Compound & Symmetry & Functional & Average volume per atom [Å³/atom] & lab value \\
\hline
NbSe2 & P63/mmc & PBE+D3(BJ) & 20.6 & volume 21.44 Å³/atom (diffraction) \\
monoclinic Ge5 Si1 V1 W2 & Cm & PBE & 15.1 & - \\
monoclinic ordered Zr$_{0.5}$Ti$_{0.5}$S$_{3}$ & Pm & LDA & 18.4 & - \\
Zn3CdS3Se & Amm2 & r2SCAN & 21.7 & - \\
rhombohedral Sb2 Sn1 Te4 & R$\bar{3}$m & LDA & 30.8 & volume 31.94 Å³/atom (diffraction) \\
Si6Sn5Ge & P31m & PBE & 27.1 & - \\
Bi2Sb2Se3Te3 & Cm & SevenNet-0+D3(BJ) (machine-learned potential) & 29.8 & - \\
monoclinic ordered Ta$_{0.5}$Nb$_{0.5}$P & C2 & PBEsol & 15.5 & - \\
cubic ordered Mg$_{0.75}$Cd$_{0.25}$F$_{2}$ & Pm$\bar{3}$m & CHGNet 0.3.0 (machine-learned potential) & 11.4 & - \\
zinc-blende boron nitride & - & SevenNet-0 (machine-learned potential) & 5.9 & volume 5.91 Å³/atom (diffraction) \\
cubic SrF2 & Fm-3m & PBEsol+D3(BJ) & 15.7 & volume 15.54 Å³/atom (diffraction) \\
wurtzite indium monophosphide & - & PBE+D3 & 26.1 & InP (F-43m): volume 25.03 Å³/atom (diffraction) \\